DFT results

* O3 Pb1 Zr1 [No. 140]: r2SCAN volume 14.1 Å³ per atom; vs experiment: O3 Pb1 Zr1 (Pbam): volume 14.27 Å³/atom (100 K, diffraction)
* Al2 Au2 Eu1 [No. 129]: r2SCAN volume 20.6 Å³ per atom
* Ca1 F5 Pd1 [No. 15]: r2SCAN volume 15.4 Å³ per atom
* C2 Na2 Pt1 [No. 164]: r2SCAN volume 18.1 Å³ per atom